At the WC level, InF [Pm-3m] shows a density of states within about 0.2 eV of the Fermi level of 0.049 states/eV per atom.
At the RPBE level, Br₂Cs₂F₄Zr [P4/mmm] (remark: doubtful: it includes the strain energy of another functional's geometry) shows an energy of formation of -2.41 eV/atom.
At the GGA-PBE level, cubic perovskite lead metastannate (at a pressure of 6 GPa) (remark: doubtful) shows a hole mass (harmonic mean over directions) of 1.436 m_e.
At the HSE06+SOC level, AlSb [F-43m] shows a computed band gap of 1.59 eV. In the lab, it shows a band gap of 1.6 eV (zincblende, 0 K).
At the GGA-PBE level, B₆Cr₈Mn₁₅ [Fm-3m] shows a net moment of 0.06 μB/atom.
At the SevenNet-l3i5 (machine-learned potential) level, ilmenite-type lithium tantalate [R-3] shows a volume of 11.6 Å³/atom. Experimentally, LiTaO3 (R3c) has a volume of 10.57 Å³/atom (293 K, diffraction).
According to GGA-PBE, Al2PAs [R3m] has a static permittivity of 11.0.
At the DFT-LDA level, zirconium titanate (ZrTiO₄) [Cm] (uniaxial strain ε = +0.8% along [010]) shows a volume of 13.1 Å³/atom.